Calculated properties

| Formula | Space group | Case | Functional | Remark | Result | observed |
|---|---|---|---|---|---|---|
| Cu2LaLuO2Se2 | P4mm | -2% biaxial strain parallel to (100) | MACE-MPA-0 (machine-learned potential) | - | energy relative to the unstrained cell 5.249 meV/atom; mean in-plane stress, positive in tension -2.375 GPa | - |
| AsBa3H3Mg3P2 | R3 | - | PBEsol | - | volume 20.6 Å³ per atom | - |
| Cu3Mg3S4Te2 | P3m1 | - | PET-OMat-S (machine-learned potential) | - | volume 22.9 Å³ per atom | - |
| Br5Cs2MoO | I4mm | -3% biaxial strain parallel to (001) | r²SCAN | - | net moment 0.11 μB per atom | - |
| 2H-NbS2 | - | +2.4% biaxial strain parallel to (0001) | rVV10 | without LO-TO splitting | top optical phonon 364 cm⁻¹ | unstrained NbS2 (3-layer polytype, R3m): highest zone-centre phonon 450 cm⁻¹ (Raman spectroscopy) |
| Ba4O3 | P-43m | - | LAK | - | volume 32.7 Å³ per atom | - |
| Cd4Mg3Se2Te5 | R3m | on the lattice of Hg4Mg3Se2Te5 | HSE06 | - | theoretical band gap 1.48 eV | - |
| BaO6SnZr2 | Imm2 | - | AM05 | - | hole mass (harmonic mean over directions) 1.053 m_e | - |
| Cl6LuRb3 | R-3 | - | LDA | - | volume 31.1 Å³ per atom | - |
| orthorhombic FeSe2 | - | - | HSE06 | - | theoretical band gap 1.63 eV | band gap 0.9 eV |
| InAl2GaP4 | Pmm2 | - | r²SCAN | - | mean distance from Al to its 4 nearest neighbours 2.379 Å | - |
| Ir4Ni | R-3m | -3% biaxial strain parallel to (0001) | r²SCAN | without LO-TO splitting | top optical phonon 262 cm⁻¹ | - |
| Bi2O6Sr | P-31m | - | LDA | - | volume 15.4 Å³ per atom | volume 15.77 Å³/atom (diffraction) |
| V2Ru3Zn | P4/mmm | - | PBEsol | - | density of states within about 0.4 eV of the Fermi level 0.711 states/eV per atom | - |
| Ir3Ru | Pmmm | - | HSE06 | doubtful: it includes the strain energy of another functional's geometry | energy of formation -0.02 eV per atom | - |
| Y2AgSn | Fm-3m | - | PET-OMat-S (machine-learned potential) | - | longitudinal speed of sound in a polycrystal 3.657 km/s; transverse speed of sound in a polycrystal 1.712 km/s; elastic Debye temperature 195.6 K | - |
| CIN | R3m | - | PET-MAD-S 1.6+D3(BJ) (machine-learned potential) | - | lowest optical phonon at the zone centre (negative if imaginary) 122.0 cm⁻¹ | - |
| monoclinic CaGe2O5 | - | -2% biaxial strain parallel to (001) | PBEsol | without LO-TO splitting | top optical phonon 859 cm⁻¹ | - |
| Al2LuMgPt2 | P-3m1 | - | r²SCAN | - | density 10.16 g/cm³; mean distance to the nearest neighbour 2.675 Å; lattice constant a 4.389 Å; lattice constant c 6.305 Å; mean distance from the Lu site to its 14 nearest neighbours 3.117 Å | - |
| fluorite-type PtSn2 | - | - | HSE06 | - | volume 22.4 Å³ per atom | volume 22.19 Å³/atom (diffraction) |
| chalcopyrite GeSb2Zn | - | +3% biaxial strain parallel to (001) | r2SCAN+SOC | - | theoretical band gap 0.00 eV | - |
| AlGaN3Sc | Imm2 | uniaxial strain ε = +1.5% along [010] | r²SCAN | - | volume 9.9 Å³ per atom | - |
| S7SeSn3Zr | P3m1 | - | HSE06+D3(BJ) | - | bulk modulus 43 GPa | - |
| La2MgY | P4mm | - | r²SCAN | without LO-TO splitting | top optical phonon 207 cm⁻¹ | - |